Benchmark for K2Cr2O7 (C2/m)

Volume
- calculated, DFT (r2SCAN): 18.41 Å³/atom
- experiment: 16.18 Å³/atom (diffraction)